Computed values

With RPBE, we obtain for face-centered cubic cobalt(111) (6.1 Å thick) a workfunction of 4.8 eV. Experimentally, Co (fcc, Fm-3m) has a work function of 5 eV.

Calculations on Zr2AlN3(001) in I4/mmm (13.3 Å thick) with r2SCAN yield a workfunction of 2.6 eV.

Calculations on a 2D slab of rhombohedral germanium selenide in R3m (5L) with rev-vdW-DF2 (remark: doubtful) yield a workfunction of 5.4 eV. As measured, GeSe (Pnma) has a work function of 5.27 eV (photoemission).

Calculations on the (110) surface of VAu4 in I4/m (4.6 Å film) with PBE yield a workfunction of 4.9 eV.